DFT results

- SrPdP (P63/mmc), (11-20) surface, 4.1 Å film: r2SCAN+SOC work function 3.13 eV
- InGa₂Al₃P₆ (C2), (100) slab, 11.7 Å thick layer: r2SCAN+D4 ionization potential 5.84 eV
- Cu₂ZnGeS₂Te₂ (Fmm2), neutral Ge vacancy (V_Ge), supercell size: 32 atoms, reference: pure elements: WC (remark: doubtful: it includes the strain energy of another functional's geometry) defect formation energy 1.50 eV
- hexagonal lanthanum bromide, Br-site Se (Se_Br), site fraction 1/18: evGW@r2SCAN theoretical widest gap near the Fermi level 3.095 eV, theoretical gap between filled and empty levels 2.911 eV [experiment: undoped LaBr3 (P63/m): band gap = 5.9 eV]
- Tl₂CdMnF₆ (Fm3̄m), neutral Mn-on-Tl antisite (Mn_Tl), 30-atom supercell: DFT (PBEsol) net spin moment of the cell 19 μB, largest spin moment on one atom 4.479 μB
- Au₂Ag (Pnma), (100) slab, 11.6 Å thick layer: DFT (PBEsol) density of states within about 0.2 eV of the Fermi level 0.319 states/eV per atom
- ordered In₀.₆₂₅Ga₀.₁₂₅Al₀.₂₅As (Pm), neutral native In interstitial (Inᵢ), supercell size: 32 atoms, reference: pure elements: SG4 (remark: doubtful) defect formation energy 1.78 eV
- V2W5C2N5 (P3m1), Ti substituting for W (site 3 of 5), 20% Ti: PBEsol+DMFT largest lasting moment of a d shell in the paramagnet 0.190 μB, largest instantaneous moment of a d shell 1.736 μB